crystal & symmetry & system & functional & remark & calculated E$_{gap}$ [eV] & experiment \\
\hline
Mg$_{2}$NiO$_{3}$ & Immm, no. 71 & uniaxial strain ∥ [100]: -1% & hybrid DFT (HSE06) & - & 5.26 & - \\
Ga$_{7}$Zn & Fm$\bar{3}$m, no. 225 & - & HSE12 & - & 0.00 & - \\
Fe$_{2}$NiPd$_{3}$ & C2/m, no. 12 & - & DFT (r2SCAN) & - & 0.00 & - \\
HfS$_{4}$Sr$_{2}$ & I4/mmm, no. 139 & - & hybrid DFT (HSE06) & - & 1.35 & - \\
ordered Sn$_{0.1}$Ge$_{0.3}$Si$_{0.6}$ & I$\bar{4}$m2, no. 119 & uniaxial strain ∥ [110]: -2% & hybrid DFT (HSE06) & - & 0.67 & - \\
NiSn & Pmmn, no. 59 & - & DFT (r2SCAN) & - & 0.00 & - \\
ordered BeSe$_{0.4}$Te$_{0.6}$ & I$\bar{4}$m2, no. 119 & - & hybrid DFT (HSE06) & - & 2.65 & - \\
MoNb$_{4}$ & I4/m, no. 87 & (001) in-plane biaxial strain of +0.5% & hybrid DFT (HSE06) & - & 0.00 & - \\
CrAu2 & P63/mmc & - & DFT (LDA) & not the ground state & 0.00 & - \\
NaTlSe3 & Cm & - & M06-HF & - & 5.48 & - \\
GaHf$_{2}$Zn & Fm$\bar{3}$m, no. 225 & - & hybrid DFT (HSE06) & - & 0.00 & - \\
InPd$_{5}$ & P$\bar{6}$2m, no. 189 & - & hybrid DFT (HSE06) & - & 0.00 & - \\
Fe$_{2}$HfMn$_{2}$Si$_{4}$Zr & C222, no. 21 & - & hybrid DFT (HSE06) & - & 0.00 & - \\
Mo$_{3}$TaW$_{2}$ & P4mm, no. 99 & - & HSEsol & - & 0.00 & - \\
B$_{2}$NP & Pmc2$_{1}$, no. 26 & (100) in-plane biaxial strain of -1.2% & DFT (LDA) & - & 0.94 & - \\
BaPbBO3Br & P3 & +2.4% biaxial strain in the (0001) plane & GLLB-SC & - & 6.90 & - \\
S$_{4}$TiV & P2/m, no. 10 & - & vdW-DF-C09 & - & 0.00 & - \\
Al$_{2}$As$_{3}$In & P3m1, no. 156 & - & BLYP & - & 0.37 & - \\
Ge$_{2}$MoSi$_{2}$Ti & Amm2, no. 38 & uniaxial strain ∥ [001]: -2% & DFT-PBEsol & - & 0.00 & - \\
K$_{2}$O$_{7}$SrTa$_{2}$ & I4/mmm, no. 139 & at a pressure of 12 GPa & DFT-PBEsol & - & 2.10 & K2O7SrTa2 (I4/mmm): optical gap = 3.8 eV (roughly, at an unstated temperature, by diffuse reflectance, on a powder) \\
HfPtRuSb$_{2}$Ti & Cc, no. 9 & - & hybrid DFT (HSE06) & - & 1.57 & - \\
SrCu2In2 & I4/mmm & on the lattice of SrIr2In2 & hybrid DFT (HSE06) & - & 0.00 & - \\
BrI$_{2}$K$_{2}$Na & Immm, no. 71 & - & HSE12 & - & 5.21 & - \\
ordered In$_{3}$Se$_{0.5}$S$_{1.5}$ & Pm, no. 6 & - & HISS & - & 0.00 & - \\